Calculated properties

We ran DFT-r2SCAN on Fe₃Mn₂Sn₃ in Pmmm, #47 and found that its magnetic moment is 1.72 μ_B/atom. We ran DFT-r2SCAN on Co₅Cu₂Ru in P6̄m2, #187 (+1.12% shear deformation between [112̄0] and [0001]) and found that its magnetic moment is 1.18 μ_B/atom. When Co₃Pt₅ in Pmm2, #25 (in the unit cell of Co₃Ni₅) is calculated with DFT-PBEsol, the magnetic moment is 0.70 μ_B/atom. We ran mBEEF on Fe₃MnNiPd₃ in Pmm2, #25 (ε_biax = +2.4% in the (001) plane) and found that its magnetic moment is 1.88 μ_B/atom. We ran TASK on europium(III) bromide (EuBr₃) in Cmcm, #63 and found that its magnetic moment is 1.50 μ_B/atom. We ran r²SCAN+SOC on kagome iron germanide (under uniaxial strain of -3% in the [0001] direction) and found that its magnetic moment is 1.08 μ_B/atom. In the lab, unstrained FeGe (cubic B20, P213) shows a saturation moment per atom of 0.5 μB. We ran DFT-PBEsol on FeOPdTe in Pmmn, #59 (uudd state) and found that its magnetic moment is 0.00 μ_B/atom. When Cu₄O₃ in I4₁/amd, #141 (under uniaxial strain of -0.75% in the [100] direction) is calculated with DFT-r2SCAN, the magnetic moment is 0.28 μ_B/atom.